At the DFT-LDA level, ordered Ga0.5Al0.5Sb [#160] ((0001) in-plane biaxial strain of -1%) shows a lowest Γ-point phonon frequency excluding acoustic modes (imaginary reported as negative) of 46.42 cm⁻¹.

At the GGA-PBEsol level, rhombohedral Sb [#166] (+2.4% (0001) biaxial strain, out-of-plane dimension fixed) shows a ΔE vs. the undeformed cell of 12.98 meV atom⁻¹ and a mean in-plane normal stress in the tension-positive convention of 2.811 GPa.

At the r²SCAN level, Si4GeSn3 [P2] shows a cell volume per atom of 25.5 Å3/atom.

According to GGA-PBEsol, AgCs6CuO2 [#187] ((0001) in-plane biaxial strain of -1.5%) has an effective mass of electrons of 0.52 m₀.

According to GGA-PBE, Li3S5SeV3 [#8] ((001) in-plane biaxial strain of -0.75%) has a density of states within about 0.4 eV of the Fermi energy of 0.456 states/eV per atom.

According to LDA (VWN), ordered Sc0.5In0.25Al0.25N [#10] (-3% (010) biaxial strain, out-of-plane dimension fixed) has a calculated Eg (direct) of 1.355 eV.

According to r²SCAN, Ga2NP [#164] has a density of states within about 0.2 eV of the Fermi energy of 0.270 states/eV per atom.

In the lab, AsGa (zincblende, F-43m) shows a band gap of 1.42 eV (298 K). According to r²SCAN, wurtzite AsGa has a calculated Eg (direct) of 0.680 eV.

In the lab, AlP (F-43m) at ambient pressure shows a smallest direct gap of 3.62 eV (experimental value from Madelung's handbook). According to GW (G0W0@PBE), 2H-AlP (at 2 GPa) has a calculated Eg (direct) of 3.373 eV.

According to DFT-LDA, B2 CoHf [#221] (at 4 GPa) (remark: not the ground state; doubtful) has a net magnetic moment μ of 0.00 Bohr magnetons per atom.

At the GFN1-xTB (tight binding) level, Ga6N8SiZn [#111] (remark: without LO-TO splitting) shows a top zone-centre optical mode of 650 cm⁻¹.

Experiment gives unstrained Zr0.5Ti0.5O2 (alloy, Pbcn) a band gap of 3.65 eV (diffuse reflectance at room temperature). According to GGA-PBE, ordered Zr0.5Ti0.5O2 [#47] (uniaxial strain ∥ [001]: +2%) has a calculated Eg (direct) of 1.852 eV.

According to GGA-PBEsol, Al3C3In [#187] has a cell volume per atom of 13.5 Å3/atom.

According to GGA-PBE, Ti2NbVS8 [Pmmm] (+1.5% shear strain between [010] and [100]) has a density of states within about 0.4 eV of the Fermi energy of 0.474 states/eV per atom, a near-EF spin polarization of 31.16 %, a maximum site-projected spin moment of 0.848 μB, a ΔE vs. the undeformed cell of 0.688 meV atom⁻¹ and a shear stress of 0.751 GPa.

At the r²SCAN level, an ultrathin sheet of ordered ZrS1.5Se0.5 (remark: doubtful) shows an electron affinity of 5.24 eV.

In experiments on MoSSe (Janus 1H monolayer, P3m1), the optical gap is 1.75 eV (monolayer, 77 K, photoluminescence). At the GW (G0W0@PBE) level, MoSSe [P-6m2] (-1.5% uniaxial strain along [11-20]) shows a calculated electronic band gap of 1.16 eV.

Measurements on FeLaSi (P4/nmm) find a = 4.052, c = 7.179 Å (Cu2Sb type). According to GGA-PBEsol, FeLaSi [#129] has a lattice parameter a of 4.046 Å, a lattice constant c of 7.021 Å, a density ρ of 6.439 g/cm3, an average distance from each atom to its closest neighbor of 2.530 Å, a minimum distance from Si to its nearest neighbors of 2.303 Å and a longest center-to-vertex distance in the Si coordination polyhedron of 2.303 Å.

According to HSE06@PBE, CdO2Sn [#99] (cell parameters taken from SnZnO2) has a calculated electronic band gap of 0.98 eV.

According to rVV10, CCr2Ge MAX phase (remark: doubtful: it includes the strain energy of another functional's geometry) has a ΔEf of -0.02 eV/atom.

In experiments on MnTe2Zn (alloy, F-43m), the optical gap is 2.0 eV (UV-vis-NIR absorption edge). At the GGA-PBEsol level, MnTe2Zn [#47] shows a calculated electronic band gap of 0.00 eV.

According to GFN1-xTB (tight binding), C5Ti8 [#166] ((11-20) in-plane biaxial strain of +1%) has a ΔE vs. the undeformed cell of 2.893 meV atom⁻¹ and a mean in-plane normal stress in the tension-positive convention of 3.550 GPa.

At the GGA-PBEsol level, Ge3Sn [P-4m2] (+2% biaxial strain in the (100) plane, other dimensions held) shows a density of states within about 0.2 eV of the Fermi energy of 0.091 states/eV per atom.

At the DFT-LDA level, NbTaC2 [P4/mmm] shows a cell volume per atom of 10.7 Å3/atom.

At the PBE0@PBE level, ordered Ga0.5Al0.5P0.5Sb0.5 [#25] ([010]–[001] shear strain: +6.75%) (remark: doubtful: the step to a band edge, which was taken from another method's bands, may not hold here) shows a calculated Eg (direct) of 1.536 eV.